Fe₃Pt₂Ni [C2/m] was studied in DFT-r2SCAN, where its mean atomic volume equals 13.2 Å3/atom.

Within DFT-r2SCAN, KAg₃ClF₅ [Pm] is found to have a mean atomic volume of 17.8 Å3/atom.

Within DFT-PBEsol, calcium molybdate [P4/nbm] is found to have a mean atomic volume of 12.5 Å3/atom. Measurements on CaMoO4 (I41/a) find a volume of 12.99 Å³/atom (298 K, diffraction).

TaWN2 [Cmc21] was studied in DFT-r2SCAN, where its mean atomic volume equals 10.5 Å3/atom.

Within rVV10, SnPt₂STe₃Se₂ [Cm] (remark: doubtful: it relaxed to a cell whose proportions differ from the given one's by over 8%) is found to have a mean atomic volume of 25.5 Å3/atom.

Within DFT-HSE06, Hf₃Co₂Ge₃ [Cmcm] is found to have a mean atomic volume of 15.8 Å3/atom.

In₄N₂PAs [P1] was studied in DFT-r2SCAN, where its mean atomic volume equals 21.0 Å3/atom.

Sr₄PbSe₅ [I4/m] was studied in DFT-HSE06, where its mean atomic volume equals 30.6 Å3/atom.

Within DFT-PBEsol, lithium monophosphide [P2₁/c] is found to have a mean atomic volume of 15.2 Å3/atom. Experimentally, it has a volume of 15.58 Å³/atom (diffraction).

Within SevenNet-l3i5 (machine-learned potential), Nb₆Mo₂CoNi₃Cu₄ [Fmm2] (remark: doubtful: it relaxed to a cell whose proportions differ from the given one's by over 8%) is found to have a mean atomic volume of 14.5 Å3/atom.

Ta3Ru4Al [R-3m] was studied in MACE-MPA-0 (machine-learned potential), where its mean atomic volume equals 15.2 Å3/atom.

Within r²SCAN+rVV10, scheelite-type LuVO4 [I41/a] is found to have a mean atomic volume of 11.2 Å3/atom. In experiments on LuVO4 (I41/amd), the volume is 12.80 Å³/atom (298 K, diffraction).

Within DFT-HSE06, BaSrPdAg₃Ga₄ [I2₁2₁2₁] is found to have a mean atomic volume of 22.7 Å3/atom.

Within HSE06+D3, Bi₄Sb₂Se₄Te₅ [Cm] is found to have a mean atomic volume of 31.7 Å3/atom.

Within DFT-r2SCAN, Pt₅In₂ [Cccm] is found to have a mean atomic volume of 17.1 Å3/atom.

Within DFT-r2SCAN, Cu₂HgSiS₄ [I4̄2m] is found to have a mean atomic volume of 19.2 Å3/atom.

NaCu₃ZrTe₂S₂ [Cmm2] was studied in DFT-PBEsol, where its mean atomic volume equals 22.6 Å3/atom.

Within DFT-r2SCAN, La2Sb4O8BrCl [I4/mmm] is found to have a mean atomic volume of 17.0 Å3/atom.

Within DFT-PBEsol, Ag₂Al [P2₁/m] is found to have a mean atomic volume of 16.2 Å3/atom.

Within DFT-r2SCAN, Ba₂Ag₆In [P3̄m1] is found to have a mean atomic volume of 25.0 Å3/atom.

CuAlSeS [P-4] was studied in DFT-r2SCAN, where its mean atomic volume equals 19.9 Å3/atom.

chalcopyrite copper indium diselenide [I4̄2d] was studied in DFT-r2SCAN, where its mean atomic volume equals 24.6 Å3/atom. When it is measured, the volume is 24.24 Å³/atom (diffraction).

Ir₅Co₄ [I4/mmm] was studied in DFT-r2SCAN (remark: not the ground state), where its mean atomic volume equals 12.9 Å3/atom.

Within DFT-HSE06, Ti3Pt4Si4 [Immm] is found to have a mean atomic volume of 15.0 Å3/atom.